First-principles data

Zr15Ru (Pm-3m) by PET-OMat-S (machine-learned potential) -> VRH shear modulus G 21.54 GPa, Hill Young's modulus EH 59.53 GPa, C11 105.9 GPa, C12 72.85 GPa, C44 25.73 GPa, polycrystalline Poisson's ratio ν (Hill average) 0.382
orthorhombic Pt4RhCuTi6 (Pmmm) by PBEsol (remark: doubtful: it relaxed to a cell whose proportions differ from the given one's by over 8%) -> cell volume per atom 14.7 Å³ per atom
trigonal CrLiRb2I6 (P-3m1), under biaxial strain of -2.25% in the (0001) plane by WC -> cell volume per atom 36.0 Å³ per atom
trigonal PtSn2TaS8 (P3m1) by HSE06 -> theoretical E_gap 0.00 eV
CaPbTl2Se2Br2 (R3m) by optB88-vdW -> orientationally averaged effective hole mass (harmonic average) 0.383 m0
orthorhombic CaH2F4 (Fddd) by r²SCAN -> cell volume per atom 10.5 Å³ per atom
CoNiB2 (Amm2) by PBEsol -> electronic density of states near the Fermi level (within about 0.2 eV) 0.512 states/eV per atom, average band velocity magnitude at EF 3.303 10⁵ m/s
trigonal In3Au2Pt6Pd (P3m1) by LDA -> electronic density of states near the Fermi level (within about 0.4 eV) 0.434 states/eV per atom
triclinic C6H8O4 (P1), at 4 GPa by DD-r²SCANH (remark: doubtful: the cell's symmetry or starting geometry may have kept it from a lower structure) -> theoretical minimum vertical band gap 6.848 eV
orthorhombic disilicon dinitride oxide (Cmc2_1), sheared by +1.2% between the [100] and [010] axes by PBEsol -> me* 0.46 m0
tetragonal bismuth oxytelluride (I4/mmm) by SCAN+rVV10 -> cell volume per atom 20.1 Å³ per atom
tetragonal WSi8 (I4/mmm) by PBEsol -> electronic density of states near the Fermi level (within about 0.2 eV) 0.344 states/eV per atom
orthorhombic NiPdPt4 (Cmmm) by PBEsol -> heat of formation 0.03 eV/atom
tetragonal germanium diselenide (I-42d), biaxially strained by -1.5% in the (110) plane, cell otherwise fixed by MACE-MPA-0 (machine-learned potential) -> E(ε) − E(0) 1.868 meV/atom, direction-averaged in-plane stress σip (positive for tension) -0.720 GPa
orthorhombic RhW (Pmma) by PET-OMAD-S (machine-learned potential) -> cell volume per atom 14.4 Å³ per atom
W3NbSe8 (P-6m2) by rev-vdW-DF2 -> cell volume per atom 20.9 Å³ per atom
monoclinic Nb2VAlO8 (Cm), opposite spins on successive (001) layers by r²SCAN -> cell volume per atom 12.3 Å³ per atom
trigonal TaVCSe2 (P3m1) by rVV10 -> cell volume per atom 16.7 Å³ per atom
monoclinic ordered Zn0.5Cd0.5Se2 (P2_1/c), sheared by +4.5% between the [001] and [010] axes by HSE06 -> nearest-neighbor distance averaged over all atoms 2.476 Å, shortest Se–neighbor distance in the first coordination shell 2.350 Å, longest center-to-vertex distance in the Se coordination polyhedron 2.845 Å
tetragonal GaMnGe (P4/nmm), under biaxial strain of +1.2% in the (001) plane by PBEsol -> E(ε) − E(0) 3.307 meV/atom, direction-averaged in-plane stress σip (positive for tension) 2.985 GPa
P (R-3m) by rev-vdW-DF2 -> electronic density of states near the Fermi level (within about 0.2 eV) 0.144 states/eV per atom
B2 ZrCu by PBEsol -> electronic density of states near the Fermi level (within about 0.2 eV) 1.347 states/eV per atom, average band velocity magnitude at EF 3.073 10⁵ m/s
orthorhombic Cu2CaO3 (Pmmn), under biaxial strain of +0.5% in the (001) plane by r²SCAN -> unit-cell parameter a 4.094 Å, unit-cell edge length b 10.17 Å, lattice constant c 3.528 Å, mass density 4.864 g/cc, nearest-neighbor distance averaged over all atoms 1.927 Å, shortest O–neighbor distance in the first coordination shell 1.855 Å; vs experiment: Cu2CaO3 (orthorhombic buckled two-leg ladder, Pmmn): a = 9.949 Å (10 K, Pmmn setting, neutron powder diffraction, on the paper's own axes)
WMo2S2Se2Te2 (P3m1), P3m1 order with 4% unlike pairs by r²SCAN+rVV10 -> mass density 7.194 g/cc, nearest-neighbor distance averaged over all atoms 2.545 Å, unit-cell parameter a 3.325 Å, lattice constant c 41.13 Å